Computed values

Q: What does GGA-PBE give for orthorhombic Tl2Ba2CuO6 [Cmce]?
A: The average volume per atom is 17 Å³ per atom.
As measured, Tl2Ba2CuO6 (Cmce) has a volume of 15.87 Å³/atom (diffraction).

Task: estimate the HSEsol result for ordered Hf0.25Zr0.5Ti0.25Se2 [Amm2].
Answer: calculated energy band gap 1.0 eV

Task: estimate the GW (G0W0 from PBE) result for Na3Cu5O4 [Cm] (-2.4% biaxial strain in the (001) plane).
Answer: calculated minimum direct band gap 1.835 eV

Task: estimate the r²SCAN result for WMo2 [C2/m] (strained +5.4% in shear between [010] and [001]).
Answer: average DOS within approximately ±0.2 eV of the Fermi level 0.505 states/eV per atom, strain energy per atom 22.06 meV/atom and shear stress τ 8.219 GPa

Task: estimate the SevenNet-l3i5 (machine-learned potential) result for MgTiGeO5 [Amm2].
Answer: heat of formation -2.4 eV per atom

Q: What does GGA-PBEsol give for LaScTa2Se8 [Cm]?
A: The average volume per atom is 27 Å³ per atom.

Task: estimate the PBE+D3 result for ordered Sb0.5As2.5Ga2 [Cm].
Answer: average DOS within approximately ±0.2 eV of the Fermi level 0.111 states/eV per atom

Q: What does PET-OMat-S+D3(BJ) (machine-learned potential) give for VNbO5 [Pm] (+1.6% isotropic strain within the (001) plane)?
A: The strain energy per atom is 4.897 meV/atom and the ⟨σ_∥⟩ (tension positive) is 3.725 GPa.

Task: estimate the r²SCAN result for InGaAlSb3 [P3m1] (ε_[1-100] = +1.5%, uniaxial) (remark: doubtful: the gap is so narrow that the bands may be crossed or inverted).
Answer: calculated energy band gap 0.1 eV

Q: What does SevenNet-0+D3(BJ) (machine-learned potential) give for LaInO3 [Pm-3m]?
A: The average volume per atom is 14 Å³ per atom.
Measurements on LaInO3 (Pnma) find a volume of 13.97 Å³/atom (295 K, diffraction).

Task: estimate the GGA-PBEsol result for L12 TiPt3.
Answer: lattice parameter a 3.898 Å, crystal density 17.75 g/cm^3, mean nearest-neighbour (NN) spacing 2.756 Å, shortest Ti–neighbor distance in the first coordination shell 2.756 Å and maximum distance from Ti to its first-shell neighbors 2.756 Å
When it is measured, a = 3.916 Å (experimental value quoted from earlier literature).

Q: What does WC give for AlCu [P4/nmm] (remark: doubtful)?
A: The mean Fermi speed is 9.183 10⁵ m/s.